Computed values

formula	space group	system	observed	method	remark	result
LuScPBi	P2/m, no. 10	superlattice period 1 + 1	-	DFT-PBEsol	-	calculated band gap 0.0 eV
Mg2TeSe	P4/nmm, no. 129	superlattice period 4 + 4	-	DFT-PBE	-	volume 24 Å³ per atom
CdInAlS4	-	sheet, two layers, parallel, S over S	-	HSE06@PBE	doubtful	electron affinity 3.9 eV
Sc2InN3	Immm, no. 71	-	-	DFT-PBEsol	-	calculated band gap 1.1 eV
GeSnSSe	P4/mmm	-	-	LAK	-	volume 26 Å³ per atom
TiVCrN3	P-3m1, no. 164	-	-	DFT-PBEsol	-	density 6.068 g/cm³; mean distance to the nearest neighbour 2.050 Å; lattice constant a 2.939 Å; lattice constant c 14.11 Å; mean distance from V to its 6 nearest neighbours 2.061 Å
β-SrSi2	-	-	volume 22.63 Å³/atom (diffraction)	DFT-r2SCAN	-	volume 23 Å³ per atom
MoSe2	-	sheet, parallel bilayer, Se-on-Se stacking	-	DFT (LDA)	-	electron affinity 4.1 eV
Cd2AsI	-	sheet, two layers, parallel, I over As	-	PBE+D3(BJ)	doubtful	ionization potential 4.1 eV
Sb2Se2Te	-	sheet	-	r2SCAN+D4	-	calculated band gap 1.0 eV
BaPbTi2O6	Pmm2, no. 25	superlattice period 1 + 1	-	HSE03	-	calculated band gap 2.8 eV
MgCdHgTe3	Imm2	-	-	DFT-PBEsol	-	volume 34 Å³ per atom